DFT results

Formula	Symmetry	System	expt.	Functional	Remark	Result
SnGe6C	P3m1	-	-	PBE+D3	-	mean density of states in a window of roughly ±0.4 eV centred on EF 0.073 states/eV per atom
GeSiN2O	P2_1	-	-	HSE06@PBE	-	calculated max. energy gap near EF 5.357 eV; calculated occupied-unoccupied gap 5.357 eV
NiCuAl	Imm2	-	-	PET-OMat-S (machine-learned potential)	-	lowest optical phonon frequency at Γ (imaginary shown as negative) 176.6 cm-1
ScAlN2 (scandium aluminum nitride)	P3m1	(11-20) slab, 10.0 Å thick film	-	PBE	-	CBM depth below vacuum 1.7 eV
GaAl3P4 (gallium aluminum phosphide)	Cc	-	-	r²SCAN	-	unit-cell parameter a 13.39 Å; lattice parameter b 7.732 Å; length of lattice vector c 6.697 Å; ρ 2.789 g/cm3; average nearest-neighbor distance 2.367 Å; angle β between the conventional lattice vectors a and c 109.5 degrees
HfTi4N5 (hafnium titanium nitride)	I4/m	-	-	PBEsol	-	mean density of states in a window of roughly ±0.4 eV centred on EF 0.411 states/eV per atom
CdCrTe2 (cadmium chromium telluride)	R3m	-	-	MACE-MPA-0 (machine-learned potential)	-	Voigt–Reuss–Hill shear modulus 8.76 GPa; polycrystalline Young's modulus (Hill) 24.12 GPa; c11 54.75 GPa; c12 31.07 GPa; c13 21.82 GPa; c33 41.13 GPa
Si4GeC3	P-43m	H incorporated on the C sublattice (HC), H doping level: 8.33%	-	r²SCAN	-	mean density of states in a window of roughly ±0.4 eV centred on EF 0.062 states/eV per atom
Li3Cu	Pm-3m	-	-	PBE	-	incompressibility 27 GPa
cesium tin(IV) iodide double perovskite	-	-	volume 43.67 Å³/atom (293 K, diffraction)	BLYP	-	V/N 55 Å3/atom
SnPtSSe3	Pm	atomically thin sheet, N = 4 layers	-	PBE+D3(BJ)	doubtful: the gap is so narrow that the bands may be inverted	hole effective mass (harmonic mean over directions) 0.575 m0
SrEuSi2Ge2	Imm2	-	-	PBEsol	-	ρ 5.496 g/cm3; average nearest-neighbor distance 2.625 Å; unit-cell parameter a 4.359 Å; lattice parameter b 4.402 Å; length of lattice vector c 13.89 Å; average nearest-neighbor distance around Ge (CN = 3) 2.424 Å
TlGaSeTe	P-3m1	atomically thin sheet, N = 3 layers	-	LDA	-	mean density of states in a window of roughly ±0.2 eV centred on EF 0.139 states/eV per atom
Sc3In3AlN7 (scandium indium aluminum nitride)	Cm	neutral Sc-site vacancy (VSc) (site 2 of 3), supercell of 28 atoms	-	LDA	doubtful: the moment doesn't fit the electron count, so bands are partly filled on this k-mesh	total magnetization of the cell 0.605 μ_B; highest spin moment of any atom 0.191 μ_B
Al4Ga2Se3S3	-	atomically thin sheet	-	r²SCAN	doubtful: it includes the strain energy of another functional's geometry	mixing energy relative to isostructural Ga2SeS and Al2SeS sheets -2.538 meV per atom
Y2ScAlO6 (yttrium scandium aluminum oxide)	P-6m2	neutral Li in an interstitial position (Li_i), 30-atom cell, chemical potentials of the pure elements	-	LDA	doubtful: it includes the strain energy of another functional's geometry	E_f 1.0 eV
WMoSe2Te2	P3m1	neutral W-site vacancy (VW) (site 1 of 2), 36-atom cell, chemical potentials of the pure elements	-	rev-vdW-DF2	doubtful: it includes the strain energy of another functional's geometry	E_f 2.9 eV
CsInSe3 (cesium indium selenide)	P2_1/c	(100) slab, 8.0 Å thick film	-	HSE06@PBE	-	ionization energy 5.3 eV
BiNbTe4 (bismuth niobium telluride)	Pmn2_1	(100) slab, 5.7 Å thick film	-	PBEsol	-	average nearest-neighbor distance 2.737 Å; film thickness t from the outermost nuclear positions 4.812 Å; min. internuclear distance 2.603 Å
PdCrSb2 (palladium chromium antimonide)	-	slab cut parallel to the (10-10) plane, ~7 Å thick, outermost Sb replaced by P	-	PBEsol	-	average nearest-neighbor distance 2.494 Å; height difference Δz between the highest and lowest atoms 4.467 Å; substituent–host NN distance in the slab 2.383 Å
C (carbon)	-	substitutional Si impurity (SiC) in a sheet, biaxial ε∥ = +3.2%, doping level 1 in 32	-	SevenNet-l3i5 (machine-learned potential)	-	ΔE_sub 3.2 eV
Au-Ga compound AuGa	Pnma	Pt incorporated on the Au sublattice (PtAu), Pt doping level: 12.5%	-	PBE	-	mean density of states in a window of roughly ±0.4 eV centred on EF 0.267 states/eV per atom
CsCl-type RbBr	Pm-3m	(110) surface, 17.3 Å film	-	PBE0@PBE	-	CBM depth below vacuum 0.9 eV
Sn2Ge5Si	R3m	neutral Ge-site vacancy (VGe) (site 1 of 5), 32-atom cell, chemical potentials of the pure elements	-	PBEsol	-	E_f -0.1 eV